When K₂ThF₆ (space group P6̄2m) is calculated with DFT (PBEsol), the C33 is 130.7 GPa, the C44 is 15.05 GPa, the Hill-averaged Poisson ratio is 0.311, the polycrystalline longitudinal sound velocity is 3.842 km s⁻¹, the S-wave velocity of the polycrystalline material is 2.010 km s⁻¹ and the θ_D^el is 267.3 K. When AuSn₄ (space group I4₁/a) is calculated with DFT-LDA, the N(E) within ~0.2 eV of E_F is 0.507 states/eV per atom. When HfMnAu6 (space group C2/m) is calculated with r2SCAN+rVV10 (remark: doubtful: it includes the strain energy of another functional's geometry), the formation energy is -0.35 eV/atom. When C3H12AlN (space group R3m) (at 3 GPa) is calculated with rVV10 (remark: doubtful), the CBM effective mass is 1.85 mₑ. When pentacene (space group P1̄) (under an applied pressure of 2 GPa) is calculated with rVV10 (remark: doubtful: the cell isn't fully relaxed), the calculated lowest direct band-gap energy E_dir is 0.316 eV. In the lab, C22H14 (P-1) at ambient pressure shows an optical gap of 1.78 eV (10 K, reflectance and transmission). We ran SCAN+rVV10 on PdCoNi4 (space group Pmmm) and found that its total magnetic moment per atom is 0.86 Bohr magnetons per atom. We ran AK13 on GeBi₄S₇ (space group Cm) and found that its calculated band gap is 1.58 eV. When In₃Al₃P₄As₂ (space group P3m1) is calculated with rSCAN (remark: doubtful: it includes the strain energy of another functional's geometry), the formation energy is -0.52 eV/atom. When CsZn₄P₃ (space group R3̄m) is calculated with HSE12, the calculated band gap is 1.21 eV. When Mn₂Pb₃Se₃Te₂ (space group R3̄m) is calculated with hybrid DFT (HSE06), the total magnetic moment per atom is 1.00 Bohr magnetons per atom. When NbMoWReSe₈ (space group Pmm2) (+1.5% equibiaxial strain in (010), other strain components zero) is calculated with r2SCAN+D3(BJ), the average nearest-neighbor distance is 2.533 Å, the shortest center-to-vertex distance in the Se coordination polyhedron is 2.512 Å and the longest Se bond length in the first coordination shell is 2.586 Å. We ran DFT (r2SCAN) on Al₇Sb₅As₂ (space group R3m) and found that its CBM effective mass is 0.22 mₑ.